Calculated properties

SrAs2O6 [No. 162] / HSE06 with spin-orbit coupling where it matters, at 300 K / electron density-of-states effective mass (HSE06) 0.46 mₑ
chalcopyrite CdSnP2 (1 1 6) / r²SCAN / surface energy σ 0.74 J m-2
Sr4Al6WO16 [No. 217] / r²SCAN / ρ 3.65 g cm⁻³ / signed distance to the hull of all other phases (positive above) 22 meV per atom / E_coh 6.25 eV/atom
CsSbTeO6 (0001) [No. 149] / r²SCAN / valence band maximum below the vacuum level 5.37 eV
tetragonal SnO, no spin / r²SCAN / average volume per atom 17.9 Å^3/atom [experimental value: SnO (P4/nmm): volume = 17.48 Å³/atom (diffraction)]
NaAg7Cd4Si4S16 [P1] / r2SCANh / formation energy from the elements -0.67 eV/atom
Ti3GeO8 [No. 71] / HSEsol / formation energy from the elements -2.89 eV/atom
Cu2HgSnTe3Se [No. 8] / HSE06 / bulk modulus calculated with the HSE06 hybrid functional 48 GPa / modulus of rigidity from HSE06 22 GPa / elastic modulus E at the HSE06 level 56 GPa
Rh7In [Fm-3m] / r²SCAN / formation energy from the elements -0.10 eV/atom
ZnBeTe2 [No. 115] / HSE06 / calculated electronic band gap 2.53 eV
Fe7Ni [No. 229] / r²SCAN / shear modulus 92 GPa / E 238 GPa
MgSbF5 [P21/c], (001) surface / r2SCAN+rVV10 / surface energy σ 0.57 J m-2
LiZn3Ga [No. 63] / r²SCAN / shear modulus 41 GPa / E 102 GPa
Bi2Mg4O9 [No. 165] / r²SCAN / clamped-ion permittivity ε∞ computed with the r2SCAN functional 4.34
La2CuAl7 [No. 139] / r²SCAN / shear modulus 52 GPa / E 127 GPa
Li3PdCu3 (10-10) [No. 176] / r²SCAN / work function Φ 2.78 eV